Simulation summary

Zr3Co2In3 [#189] was studied in r²SCAN, where its volume per atom equals 19.1 Å^3/atom.
Within r2SCAN+rVV10, PrSmS3 [R-3] is found to have a volume per atom of 27.7 Å^3/atom.
Sc2OsPd [#225] was studied in r2SCAN+rVV10, where its volume per atom equals 16.8 Å^3/atom.
Pt3Cu3Al2 [#47] was studied in GGA-PBEsol, where its volume per atom equals 13.3 Å^3/atom.
LiV3O8 [#11] was studied in r²SCAN, where its volume per atom equals 11.2 Å^3/atom. As measured, LiV3O8 (P21/m) has a volume of 11.48 Å³/atom (diffraction).
Within r2SCAN+U, Fe12O13 [#2] is found to have a volume per atom of 10.4 Å^3/atom.
calcite-type VBO3 [#167] was studied in r2SCAN+U+rVV10, where its volume per atom equals 8.9 Å^3/atom. As measured, it has a volume of 8.64 Å³/atom (diffraction).
Sc2Co2Ni15 [R-3m] was studied in r²SCAN, where its volume per atom equals 11.8 Å^3/atom.
Within r²SCAN, NaInO2 [R-3m] is found to have a volume per atom of 12.4 Å^3/atom.
Ba5Si8O21 [Cc] was studied in r²SCAN, where its volume per atom equals 15.7 Å^3/atom. Experiment gives Ba5Si8O21 (C2/c) a volume of 15.52 Å³/atom (diffraction).
rhombohedral PbNb2O6 [R3m] was studied in HSE, where its volume per atom equals 13.9 Å^3/atom. Experiment gives it a volume of 13.62 Å³/atom (diffraction).
Within rev-vdW-DF2, (XeF2)(N2O4) [#2] is found to have a volume per atom of 16.4 Å^3/atom.